Computed values

* Sc2FeCo3 (R-3m), -0.8% biaxial strain in the (0001) plane: r2SCAN meta-GGA D(E) averaged from about 0.2 eV below to about 0.2 eV above E_F 0.708 states/eV per atom, electron spin polarization in an energy window around E_F -52.77 %, largest single-site spin moment (m_max) 2.602 μ_B
* Zr5GaCd2 (I4/mcm): GGA-PBEsol enthalpy of formation -0.23 eV/atom
* trigonal AlGaIn6N8 (P3m1, #156), +2.4% biaxial strain in (0001), no Poisson relaxation: GGA-PBEsol (remark: doubtful: the gap is so narrow that the bands may be inverted) CBM effective mass 0.03 mₑ
* orthorhombic carbon disulphide (Pnma, #62), under 1 GPa: PBEsol+D3(BJ) (remark: without LO-TO splitting) highest optical phonon frequency at Γ 1533 cm⁻¹; vs experiment: CS2 (Cmce) at ambient pressure: highest zone-centre phonon 1530 cm⁻¹ (ATR infrared)
* orthorhombic Ba3CdIn3Sr3Zn2 (Imm2, #44): AM05 calculated band gap 0.00 eV
* monoclinic HO2Sm (P21/m, #11): TASK largest single-site spin moment (m_max) 4.902 μ_B
* Ti2Ir4Ni2B (I4/mmm): HSE06 hybrid DFT D(E) averaged from about 0.2 eV below to about 0.2 eV above E_F 0.505 states/eV per atom
* La2Au3Al4Ge (P-4m2), -3% uniaxial strain along [100]: HSE06 hybrid DFT D(E) averaged from about 0.2 eV below to about 0.2 eV above E_F 0.306 states/eV per atom, strain energy 6.082 meV atom⁻¹, uniaxial stress (+ tensile, − compressive) -3.387 GPa
* cubic CaNbO3: GGA-PBEsol (remark: without LO-TO splitting) highest optical phonon frequency at Γ 659 cm⁻¹
* Sc2OsNi (P4/mmm): PBEsol+DMFT largest screened d-shell local moment in the paramagnetic phase 0.040 μ_B, max. d-shell μ_inst 0.993 μ_B, m*/m_band 1.073
* orthorhombic AlCoNbRu (Pmmm, #47): r2SCAN meta-GGA bulk modulus B 210 GPa
* monoclinic ordered CdSe0.6Te0.4 (C2/m, #12), under 1.5 GPa: r2SCAN meta-GGA lattice parameter a 13.67 Å, lattice constant b 4.099 Å, cell length c 10.13 Å, density 7.104 g/cm^3, average nearest-neighbor distance 2.819 Å, average Cd-site bond length (6 nearest neighbors) 2.913 Å
* cubic PdSc2Zn (Fm-3m, #225): rev-vdW-DF2 D(E) averaged from about 0.2 eV below to about 0.2 eV above E_F 0.650 states/eV per atom, average band velocity magnitude at E_F 4.446 10⁵ m/s, modulus of rigidity (Hill average) 39.59 GPa, VRH-averaged elastic modulus E 104.7 GPa, C11 136.3 GPa, C12 78.83 GPa
* C14 Co2Ta (P63/mmc, #194), uniaxial ε_[11-20] = +4.5%, ε_⊥ = 0: PBEsol+DMFT largest screened d-shell local moment in the paramagnetic phase 0.352 μ_B, max. d-shell μ_inst 1.514 μ_B, m*/m_band 1.419
* cubic CrRh3 (Pm-3m, #221), ε_biax = -1% in the (001) plane: GGA-PBEsol mean atomic volume 12.9 Å³ per atom
* ZrNb3C2P2 (P3m1): r2SCAN+rVV10+SOC mean atomic volume 14.0 Å³ per atom
* monoclinic zirconium trisulfide (P21/m, #11): r2SCAN+rVV10 calculated band gap 1.42 eV; vs experiment: band gap 1.91 eV
* monoclinic ordered Ga0.5Al0.5Sb (Cm, #8): r2SCAN meta-GGA hole effective mass (harmonic mean over directions) 0.150 mₑ
* tetragonal MnNbSb (P4/nmm, #129): r2SCAN meta-GGA mean atomic volume 17.4 Å³ per atom
* cubic CRu6Ti2 (Fm-3m, #225): LAK (remark: doubtful: it includes the strain energy of another functional's geometry) enthalpy of formation -0.31 eV/atom
* WNi3 (Pmmn): DFT-LDA D(E) averaged from about 0.4 eV below to about 0.4 eV above E_F 0.686 states/eV per atom
* trigonal In3NP2 (P3m1, #156): r2SCAN meta-GGA mean atomic volume 22.2 Å³ per atom
* tetragonal AsAu2InSe4 (I-4, #82), constrained to the Au2GaAsSe4 lattice: r2SCAN meta-GGA (remark: doubtful) hole effective mass (harmonic mean over directions) 1.480 mₑ
* trigonal GeSSe3Sn (P3m1, #156): HSE12s calculated band gap 0.55 eV